Calculations on 6H-B phase of Ba3NiSb2O9 with HSE06, corrected for spin-orbit coupling yield a heat of formation of -2.12 eV per atom.

Calculations on L21 Co2FeGe (on the r2SCAN structure) with RPA yield a cohesive energy per atom of 4.28 eV per atom.

Calculations on B11 TiAu (P4/nmm) with revTPSS yield a heat of formation of -0.44 eV per atom.

Calculations on HgCr2Se4 (Fd-3m) with vdW-DF3-opt2 yield a P-wave velocity of 3.92 km/s, a shear wave velocity of 1.86 km/s and a θD of 219 K. Experiment gives it a Debye temperature of 540 K (spinel, high temperature range).

With revPBE, we obtain for Ba5Nb4O15 (P-3m1) a cell length a of 5.888 Å and a c-axis lattice parameter of 12.033 Å. In the lab, it shows a = 5.795, c = 11.788 Å (293 K, powder X-ray diffraction).

Calculations on β-FeB (Pnma) with DFT-r2SCAN yield a Fe spin moment of 2.20 μB. Measurements on it find an ordered moment of 1.1 μB (for Fe, 4 K, magnetisation).

With DFT-HSE06, we obtain for KAg2SbS3 (P-1) an atomic volume of 25.6 Å^3/atom. In the lab, it shows a volume of 24.70 Å³/atom (293 K, diffraction).

With DFT-HSE06, we obtain for Ba2CuTeO6 (C2/m) a heat of formation of -1.86 eV per atom.

Calculations on SnGeS3 (P21/c) with SCAN yield a heat of formation of -0.42 eV per atom.

With optB86b-vdW, we obtain for braunite (Mn7SiO12) a heat of formation of -1.95 eV per atom. Experimentally, it has a formation enthalpy of -4261 kJ/mol (braunite, powder, 298.15 K, phase equilibrium with third-law analysis).

With HSE06+D3, we obtain for galenobismutite (PbBi2S4) a shear modulus of a randomly oriented polycrystal of 32.4 GPa, an isotropic Young's modulus of 82.4 GPa, an isotropic transverse contraction ratio of 0.271, an elastic stiffness constant C11 of 92.1 GPa, an elastic stiffness constant C12 of 38.6 GPa and an elastic stiffness constant C13 of 34.3 GPa.

Calculations on Pb3Bi(PO4)3 (Cc) with r²SCAN+D4 yield an atomic volume of 14.8 Å^3/atom.

With rev-vdW-DF2, we obtain for perovskite RbCoF3 an atomic volume of 14.0 Å^3/atom.

Calculations on L12 Fe3Pt (Pm-3m) with PET-OMATPES (a learned potential that was trained on r²SCAN), at its own relaxed structure and not DFT's yield an atomic volume of 13.1 Å^3/atom. Measurements on Fe3Pt (Pm-3m) find a volume of 12.97 Å³/atom (diffraction).

With BLYP, we obtain for wolframite-type MnMoO4 (P2/c) (remark: of the electrons alone, at long wavelengths) an index of refraction of 3.44 and a refractive index anisotropy (Δn) of 0.821. Experimentally, MnMoO4 (C2/m) has a refractive index of 2.11 (mean index, strongly birefringent).

Calculations on clinopyroxene LiCrGe2O6 (P21/c) with DFT-PBEsol yield a bulk modulus of 107 GPa.